Simulation summary

When perovskite potassium magnesium fluoride (+1% biaxial strain parallel to (001)) is calculated with DFT (PBEsol), the calculated direct gap Eg,dir is 7.387 eV.
When ordered In0.5Ga0.5P0.5As0.5 in P3m1, #156 is calculated with HSE06@PBE, the calculated direct gap Eg,dir is 0.741 eV.
When barium lead tin oxide (Ba2PbSn3O9) in P4/mmm, #123 is calculated with HSE06@PBE, the calculated direct gap Eg,dir is 2.872 eV.
We ran DFT-LDA on CuAu-ordered GaAlAs2 in P-4m2 and found that its calculated direct gap Eg,dir is 1.049 eV.
When zincblende aluminum antimonide (+2.4% biaxial strain parallel to (111)) is calculated with DFT (PBE), the calculated direct gap Eg,dir is 0.834 eV. When unstrained AlSb (F-43m) is measured, the smallest direct gap is 2.3 eV (300 K).
We ran PBE+D3(BJ) on Cd3 S1 Se1 Te1 in P3m1, #156 (remark: doubtful: the gap is so narrow that the bands may be crossed or inverted) and found that its calculated direct gap Eg,dir is 0.046 eV.
We ran HSE06@PBE on Sb2STe2 in R3m and found that its calculated direct gap Eg,dir is 0.645 eV.
We ran TPSS on scandium bismuth oxide (ScBi3O6) in R3, #146 and found that its calculated direct gap Eg,dir is 2.449 eV.
We ran r2SCAN meta-GGA on gallium aluminum arsenide (Ga2AlAs3) in P6_3mc, #186 and found that its calculated direct gap Eg,dir is 1.215 eV.
When Cs1 F1 La1 N1 in R3m, #160 (uniaxial strain ∥ [11-20]: -1.5%) is calculated with HSE06@PBE, the calculated direct gap Eg,dir is 2.473 eV.
We ran DFT (PBE) on hafnium tin oxide (Hf3SnO8) in Pmm2, #25 (+2% axial strain along [100] at fixed cross-section) and found that its calculated direct gap Eg,dir is 2.554 eV.
We ran GW (G0W0@PBE) on Hf2 O8 Si1 Zr1 in Pmm2, #25 and found that its calculated direct gap Eg,dir is 3.106 eV.
We ran DFT (PBEsol) on ordered GaP0.125As0.75Sb0.125 in Pmm2, #25 and found that its calculated direct gap Eg,dir is 0.310 eV.
When ordered Cd0.75Zn0.25S in P3m1, #156 (+1.2% biaxial strain parallel to (0001)) is calculated with HSE06@PBE, the calculated direct gap Eg,dir is 2.375 eV.
When Ba2SnTiO6 in Amm2 is calculated with PBE0, the calculated direct gap Eg,dir is 4.933 eV.
We ran DFT (PBEsol) on Ge5 Si1 in P3m1, #156 (at p = 0.5 GPa) and found that its calculated direct gap Eg,dir is 0.345 eV.
When Ta2O5 (tantalum pentoxide) in Cmmm, #65 is calculated with r2SCAN meta-GGA, the calculated direct gap Eg,dir is 3.321 eV. Experimentally, Ta2O5 (Amm2) has a band gap of 4.0 eV (powder, diffuse reflectance).
We ran GW (G0W0@PBE) on scandium copper gallium oxide (ScCu2GaO4) in P-3m1, #164 (uniaxial strain ∥ [0001]: -0.8%) and found that its calculated direct gap Eg,dir is 2.849 eV.
When B2 Mg1 O6 Zr1 in R-3, #148 is calculated with HSE06@PBE, the calculated direct gap Eg,dir is 6.609 eV.
We ran WC on rhombohedral double perovskite Ba2BiSbO6 and found that its calculated direct gap Eg,dir is 2.293 eV.
We ran HSE06 hybrid DFT on ordered Sc0.5Ga0.5N in P3m1, #156 (at p = 3 GPa) and found that its calculated direct gap Eg,dir is 3.264 eV.
When Zr2N2ClBr in Pmm2 (-0.8% biaxial strain in the (001) plane) is calculated with HSE06@PBE, the calculated direct gap Eg,dir is 3.208 eV.
We ran DFT-LDA on ordered In0.5Ga0.25Al0.25P in P-4m2, #115 (-0.5% biaxial strain parallel to (001)) and found that its calculated direct gap Eg,dir is 1.124 eV.
When Al1 B1 Ga1 N3 in P3m1, #156 (in the unit cell of InAlBN3) is calculated with DFT (PBE), the calculated direct gap Eg,dir is 2.103 eV.
We ran DFT (PBEsol) on cubic silicon nitride (-0.5% biaxial strain parallel to (001)) and found that its calculated direct gap Eg,dir is 3.317 eV. In experiments on unstrained Si3N4 (c (cubic), Fd-3m), the band gap is 4.8 eV.
When Sc2InN3 in P-3m1 is calculated with DFT (PBEsol), the calculated direct gap Eg,dir is 1.028 eV.
When tin zinc sulfide (SnZnS2) in R3m, #160 (+2.4% biaxial strain parallel to (0001)) is calculated with DFT-LDA, the calculated direct gap Eg,dir is 0.766 eV.
We ran r2SCAN meta-GGA on Ge1 N2 O1 Si1 in Cm, #8 (-0.75% biaxial strain parallel to (100)) and found that its calculated direct gap Eg,dir is 4.654 eV.
When ordered In0.5Ga0.5AlO3 in R3, #146 is calculated with DFT-LDA, the calculated direct gap Eg,dir is 3.334 eV.
When TiSiO4 (titanium orthosilicate) in Imm2, #44 (at p = 7.5 GPa) is calculated with HSE06 hybrid DFT, the calculated direct gap Eg,dir is 5.683 eV.
When ordered Sn0.5Ge0.5O2 in Cmmm, #65 (uniaxial strain ∥ [001]: +1%) is calculated with WC, the calculated direct gap Eg,dir is 0.497 eV.
We ran HSE06@PBE on magnesium zinc oxide (Mg2ZnO3) in P-3m1, #164 (uniaxial strain ∥ [1-100]: +1.6%) and found that its calculated direct gap Eg,dir is 5.021 eV.